DFT results

GGA-PBEsol run on tetragonal In4CuAg [No. 97], biaxially strained by -3% in the (110) plane (remark: doubtful) finished: E_strained − E_unstrained = 12.89 meV/atom
HSE06@PBE run on GaS, atomically thin sheet finished: theoretical electronic band gap = 3.4 eV
rev-vdW-DF2 run on hexagonal TaMoTe4 [No. 187], biaxially strained by -1% in the (0001) plane finished: lattice constant a = 3.570 Å, lattice parameter c = 13.99 Å, density ρ = 8.469 g/cm3, average nearest-neighbor distance = 2.762 Å, smallest first-neighbour distance of tellurium = 2.737 Å, distance from Te to its farthest first-shell neighbor = 2.786 Å
GGA-PBE run on tetragonal Bi6YNa [No. 123], under an applied pressure of 1.5 GPa finished: DOS within ~0.2 eV of EF = 0.462 states/eV per atom
GGA-PBE run on tetragonal NbTi3N4 [No. 123], -1.2% uniaxial strain parallel to [110] finished: lattice constant a = 3.026 Å, lattice parameter c = 8.610 Å, density ρ = 6.163 g/cm3, average nearest-neighbor distance = 2.113 Å, smallest first-neighbour distance of nitrogen = 2.109 Å, distance from N to its farthest first-shell neighbor = 2.196 Å
GGA-PBE run on orthorhombic ordered Sn0.25Ge0.75Te [No. 65] finished: ΔHf = -0.1 eV atom⁻¹
GGA-PBEsol run on paraelectric NbLiO3 finished: density ρ = 4.641 g/cm3, average nearest-neighbor distance = 1.970 Å, lattice constant a = 5.182 Å, lattice parameter c = 13.65 Å, avg. NN distance at the Nb site (6 neighbors) = 1.980 Å; vs measured: a = 5.138, c = 13.499 Å (diffraction); NbLiO3 (trigonal, R3c): density 4.64 g/cm³ (X-ray density)
GGA-PBEsol run on CsCl-type RuSi [No. 221], ε = -4.5% along [001], all other strain components zero finished: average nearest-neighbor distance = 2.487 Å, smallest first-neighbour distance of silicon = 2.487 Å, distance from Si to its farthest first-shell neighbor = 2.487 Å
PBE+U run on triclinic Fe5Li3Na2O10 [No. 2] finished: V/N = 10 Å³/atom
GGA-PBE run on orthorhombic YGaLuN3 [No. 44] finished: lowest optical-branch frequency at the BZ center (negative for an imaginary mode) = -192.5 1/cm, one-third of the trace of the high-frequency dielectric tensor = 9.490, static refractive index n(0) averaged over directions = 3.080
r²SCAN run on ReMoWS6, atomically thin sheet finished: work function = 4.3 eV
GGA-PBEsol run on orthorhombic SnSi3CGe3 [No. 38] finished: DOS within ~0.2 eV of EF = 0.243 states/eV per atom
TPSS run on monoclinic Ge3Hf3N8 [No. 6] (remark: doubtful) finished: harmonic average of the effective mass of holes over crystal directions = 2.226 m₀
GGA-PBEsol run on 3R-CaSi2 [No. 166], biaxially strained by +1.2% in the (0001) plane finished: lowest optical-branch frequency at the BZ center (negative for an imaginary mode) = 167.2 1/cm
PBE+SOC run on rhombohedral NaIF2 [No. 166] finished: ΔHf = -1.8 eV atom⁻¹
HSE06@PBE run on GeSe, atomically thin sheet, isotropic in-plane strain of +3% finished: theoretical electronic band gap = 1.8 eV
SevenNet-l3i5 (machine-learned potential) run on monoclinic NbTa2TiC4 [No. 8], biaxially strained by -1.5% in the (010) plane finished: E_strained − E_unstrained = 9.169 meV/atom, mean in-plane stress (negative in compression) = -9.072 GPa
GGA-PBE run on In2CoSn [P3m1] (remark: doubtful) finished: Fermi velocity averaged over the Fermi surface = 4.021 10⁵ m/s
PBE+D3(BJ) run on trigonal Ga3InSe3S [No. 156], under an applied pressure of 2 GPa (remark: without LO-TO splitting) finished: highest-frequency Γ mode without LO–TO splitting = 324 1/cm
GGA-PBE run on trigonal Zn2CdTe3 [No. 156], +1% uniaxial strain parallel to [1-100] finished: harmonic average of the effective mass of holes over crystal directions = 0.169 m₀, E_strained − E_unstrained = 0.479 meV/atom, applied uniaxial stress (σ > 0 for tension) = 0.491 GPa
PBE+D3(BJ) run on monoclinic ZrCl4 [No. 13], -1.2% uniaxial strain parallel to [100] finished: lowest optical-branch frequency at the BZ center (negative for an imaginary mode) = 45.30 1/cm, one-third of the trace of the high-frequency dielectric tensor = 3.392, static refractive index n(0) averaged over directions = 1.842
GGA-PBEsol run on NiAs-type SnAu finished: ΔHf = -0.2 eV atom⁻¹; vs measured: formation enthalpy -30.5 kJ/mol (at 273 K, by metal solution calorimetry)
GGA-PBEsol run on Co3Al [P-6m2] finished: Drude plasma frequency for light polarized along c = 4.422 eV, ⟨ρλ⟩ (orientational average) = 9.037 10⁻¹⁶ Ω m², ρλ figure of merit for basal-plane transport = 7.400 10⁻¹⁶ Ω m², ρ0λ along c = 16.21 10⁻¹⁶ Ω m²
GFN1-xTB (tight binding) run on hexagonal PbTe [No. 194] finished: total energy with respect to the NaCl-type structure = 2.25 meV/atom